Computed values

tetragonal Cu2HgI4, ε_[001] = -3%, uniaxial / r²SCAN / volume: 33.1 A^3/atom; vs expt.: unstrained Cu2HgI4 (I-42m): volume 32.45 Å³/atom (diffraction)
Al3NP2 (P63mc) / GGA-PBEsol / volume: 16.8 A^3/atom
BeGeSb2 (I-42d) / r²SCAN / volume: 25.5 A^3/atom
MgCdZn2Te2Se2 (C2) / r²SCAN / volume: 28.1 A^3/atom
LiYRhSb (F-43m) / PET-MAD-S 1.6 (machine-learned potential) / volume: 18.3 A^3/atom
LiZn2InSe4 (I-42m) / r²SCAN / volume: 24.3 A^3/atom
MoPt4 (I4/m) / GGA-PBEsol / volume: 14.9 A^3/atom
Cu2GeS3 (Imm2), ε_[010] = -0.75%, uniaxial / vdW-DF-cx / volume: 18.5 A^3/atom